* Li3Sb (Fm-3m): GW (G0W0@PBE) computed Eg 1.37 eV; vs measured: band gap 1.25 eV (β)
* B2PSb (P-4m2), at 4 GPa: PBEsol V/N 14.1 Å³ per atom
* Sn3Si5 (P-43m): PBEsol HV (empirical estimate) 6.337 GPa, aggregate compressional wave velocity VP 5.490 km s⁻¹, polycrystalline transverse sound velocity 3.192 km s⁻¹, elastic Debye temperature θD 360.5 K
* cubic ScN: SevenNet-l3i5 (machine-learned potential) V/N 11.5 Å³ per atom; vs measured: volume 11.39 Å³/atom (diffraction)
* tetragonal Sc2GaN3 (I4/mmm): PBEsol Voigt–Reuss–Hill shear modulus 145.6 GPa, aggregate Young's modulus Y (VRH) 354.9 GPa, elastic tensor component C11 420.9 GPa, elastic tensor component C12 68.35 GPa, elastic tensor component C13 136.9 GPa
* rock-salt NaBr (Fm-3m): PBEsol (remark: without LO-TO splitting) highest phonon wavenumber at q = 0 (without LO–TO splitting) 138 1/cm; vs measured: NaBr (Fm-3m): highest zone-centre phonon 135 cm⁻¹ (film, far-infrared transmission)
* zinc-blende InP (F-43m), +1.5% biaxial strain in the (001) plane: RPBE (remark: doubtful: the gap is so narrow that the bands may be inverted) directionally averaged hole effective mass (harmonic mean) 0.062 m0; vs measured: unstrained InP (F-43m): hole mass 0.64 m_e (density-of-states)
* tetragonal HfNbCSi (P4/mmm): PET-OMat-S (machine-learned potential) elastic tensor component C44 48.14 GPa, Poisson's ratio νH in the Hill approximation 0.289, aggregate compressional wave velocity VP 5.548 km s⁻¹, polycrystalline transverse sound velocity 3.020 km s⁻¹, elastic Debye temperature θD 405.7 K
* hexagonal LiBaBi (P6_3/mmc): PBEsol D_calc 6.090 g/cm3, ⟨dNN⟩ 3.130 Å, length of lattice vector a 4.972 Å, lattice constant c 8.997 Å, mean distance d_avg of the 3 nearest atoms from the Bi site 2.871 Å; vs measured: a = 4.992 Å (single crystal, 200 K, single-crystal X-ray diffraction)
* L12 ScGa3: WC N(E) within ~0.2 eV of EF 0.411 states/eV per atom
* Nb4CN3 (P4/mmm): WC heat of formation -1.05 eV/atom
* GaP, biaxially strained by -3% in the (111) plane: PBEsol Voigt–Reuss–Hill shear modulus 54.38 GPa, aggregate Young's modulus Y (VRH) 138.8 GPa, elastic strain energy 23.70 meV atom⁻¹, Poisson's ratio νH in the Hill approximation 0.276, aggregate compressional wave velocity VP 6.349 km s⁻¹; vs measured: unstrained GaP (F-43m): shear modulus 56.5 GPa, Young's modulus 142 GPa, Poisson's ratio 0.31 (single crystal), longitudinal speed of sound 6.32 km/s (298 K)